Computed values

Within DFT (PBE), stannite Cu2MnSnS4 (space group I-42m) (-0.75% uniaxial strain along [100]) is found to have a c of 10.92 Å, a volumetric mass density of 4.304 g/cm³, a mean nearest-neighbour (NN) spacing of 2.349 Å, a smallest first-neighbour distance of tin of 2.479 Å and a first-shell Sn bond distance (max.) of 2.479 Å. When unstrained Cu2MnSnS4 (tetragonal, I-42m) is measured, c = 10.812 Å and the density is 4.32 g/cm³ (X-ray density). tetragonal ordered Sn0.1Si0.4Ge0.5 (space group I-4) (+2% uniaxial strain along [100]) was studied in r2SCAN meta-GGA, where its c equals 5.623 Å, its volumetric mass density equals 4.331 g/cm³, its mean nearest-neighbour (NN) spacing equals 2.430 Å, its smallest first-neighbour distance of tin equals 2.621 Å, its first-shell Sn bond distance (max.) equals 2.629 Å and its strain averaged over the two transverse directions equals -0.467 %. Within DFT (PBE), FeNiB2 (space group I-4m2) (+2.4% biaxial strain in the (100) plane) is found to have a c of 15.08 Å, a volumetric mass density of 6.874 g/cm³, a mean nearest-neighbour (NN) spacing of 1.980 Å, a smallest first-neighbour distance of boron of 1.790 Å, a first-shell B bond distance (max.) of 1.838 Å and a strain perpendicular to the (100) plane of -2.368 %. kesterite Cu2ZnSnSe4 (space group I-4) (+1% biaxial strain in the (100) plane) was studied in DFT (PBEsol), where its c equals 11.44 Å, its volumetric mass density equals 5.689 g/cm³, its mean nearest-neighbour (NN) spacing equals 2.429 Å, its smallest first-neighbour distance of tin equals 2.593 Å, its first-shell Sn bond distance (max.) equals 2.593 Å and its strain perpendicular to the (100) plane equals -1.310 %. In the lab, Cu2ZnSnSe4 (tetragonal, I-4) shows a density of 5.671 g/cm³ (single crystal, grown by Bridgman method, X-ray density). In the lab, unstrained Cu2ZnSnSe4 (I-4) shows a = 5.685, c = 11.329 Å.